DFT results

In the lab, bulk YN (Fm-3m) shows a band gap of 1.5 eV. SCAN predicts that a (001)-oriented surface of B1 yttrium(III) nitride (22.1 Å thick layer) has a calculated energy band gap of 0.6 eV.

PBE0 predicts that ordered Ga0.5Al0.5N (R3m, no. 160) has a calculated energy band gap of 4.7 eV.

PBE gives Cd5Hg2SeTe6 (Imm2, no. 44) a calculated electronic gap between occupied and empty levels of 0.058 eV.

WC predicts that a neutral Sn interstitial in Sn2SO3 (R-3m) (24-atom cell) (remark: doubtful) has a calculated largest spacing between adjacent energy levels near the Fermi level of 0.541 eV.

LDA gives Ta7NbC2N2 (Pm) (remark: doubtful: it includes the strain energy of another functional's geometry) an E_mix (ref. Nb4CN and Ta4CN, both P21/m) of -8.588 meV/atom.

Measurements on bulk GaN (zincblende, F-43m) find a band gap of 3.3 eV (0 K). r2SCAN predicts that a (110)-oriented surface of β-gallium mononitride (7.9 Å thick layer) has a calculated minimum vertical band gap of 2.154 eV.

MACE-MPA-0 (machine-learned potential) predicts that the neutral As self-interstitial in InGaAl5As7 (P1, no. 1) (pure-element reservoirs, 28-atom supercell) has an E_form of 2.7 eV.

PBEsol+D3(BJ) gives a sheet of In4Se3S (Pm) (1 layer) a calculated energy band gap of 1.7 eV.

When PbSe0.5Te0.5 (alloy, Fm-3m) is measured, the band gap is 0.3 eV (300 K, optical gap). HSE06@PBE gives ordered PbSe0.5Te0.5 (R-3m, no. 166) a calculated minimum vertical band gap of 0.955 eV.

r2SCAN+rVV10 predicts that a neutral In monovacancy (site 2 of 6) in GaIn6P7 (R3m, no. 160) (42 atoms/cell) (remark: doubtful: the moment doesn't fit the electron count, so bands are partly filled on this k-mesh) has a total spin moment m_s of the cell of 1.518 μB and a max. atomic spin moment m_s of 0.220 μB.

PBEsol gives a neutral Al monovacancy in ordered Nb3Al0.5Ga0.5 (Pm-3, no. 200) (32 atoms/cell) a density of states within about 0.4 eV of the Fermi energy of 1.274 states/eV per atom.

PBEsol gives ordered Li2Se0.25S0.75 (Pm-3m, no. 221) a volumetric mass density of 2.038 g/cm³, an average nearest-neighbor distance ⟨d_NN⟩ of 2.471 angstrom, a lattice parameter a of 5.728 angstrom, a mean Se–neighbor distance (8 nearest neighbors) of 2.523 angstrom and a mean S–neighbor distance (8 nearest neighbors) of 2.467 angstrom.

LDA gives a (101) thin film of cobalt distannide (approx. thickness 8 Å, Si instead of the outermost Sn) a density of states within about 0.2 eV of the Fermi energy of 0.717 states/eV per atom.

PET-MAD-S 1.6 (machine-learned potential) gives a (111)-oriented surface of Ca2OsH6 (Fm-3m, no. 225) (8.3 Å thick layer) an E_surf of 0.6 J/m².

RPBE predicts that Sn-site Ga (3-fold site) in Sn2Si3C2Ge3 (Cm, no. 8) (1-in-6 replacement) (remark: doubtful: it includes the strain energy of another functional's geometry) has a substitution energy E_sub of -0.6 eV.

PBEsol gives a (110)-oriented surface of L10 NiFe (P4/mmm, no. 123) (14.0 Å thick layer) a work function Φ of 4.7 eV.